First-principles data

rocksalt RbI / GGA-PBEsol / shear modulus (Hill average) 5.30 GPa / Young's modulus (Hill average) 13.72 GPa / elastic constant C11 27.43 GPa / elastic constant C12 2.93 GPa / elastic constant C44 2.78 GPa / Poisson's ratio (Hill average) 0.294; vs lab value: shear modulus = 5 GPa, Young's modulus = 13.04 GPa (NaCl structure, polycrystal, 298 K, Voigt-Reuss-Hill average of single-crystal constants, from single-crystal elastic constants), C11 = 25.6 GPa (rock-salt, single crystal, 300 K), C12 = 3.7 GPa (295 K), C44 = 2.8 GPa (rock-salt), Poisson's ratio = 0.303 (rock salt, 298 K, Hill average of measured single-crystal constants, ultrasonic pulse)
galena (PbS) in Fm-3m, #225, biaxial ε∥ = +3%, (001) plane / GGA-PBE / volume 28.5 Å³ per atom; vs lab value: unstrained PbS (Fm-3m): volume = 25.98 Å³/atom (200 K, diffraction)
AlBN2 in R3m, #160 / PET-OMAD-S (machine-learned potential) / bulk modulus 249 GPa
AlH3 in R-3c, #167 / GGA-PBEsol / shear modulus (Hill average) 47.83 GPa / Young's modulus (Hill average) 101.5 GPa / elastic constant C11 88.47 GPa / elastic constant C12 -8.77 GPa / elastic constant C13 19.79 GPa
K2HgO2 in I4/mmm, #139 / PET-OMAD-S (machine-learned potential) / elastic constant C44 10.81 GPa / Poisson's ratio (Hill average) 0.294 / longitudinal speed of sound in a polycrystal 3.201 km/s / transverse speed of sound in a polycrystal 1.729 km/s / elastic Debye temperature 208.4 K
Sm-type Li, [11-20]–[0001] shear strain: +1.12% / LDA / computed band gap 0.00 eV; vs lab value: unstrained Li (R-3m): band gap = 0 eV (a metal, no gap)
alpha-cristobalite SiO2 in P41212, at 1.5 GPa / HSE06@PBE / computed smallest direct gap 7.588 eV; vs lab value: SiO2 (P42/mnm) at ambient pressure: optical gap = 8.75 eV (single crystal, 290 K, optical absorption threshold)
zincblende ZnS, at p = 7.5 GPa / GGA-PBEsol / bulk modulus 111 GPa; vs lab value: ZnS (zincblende, F-43m) at ambient pressure: bulk modulus = 77 GPa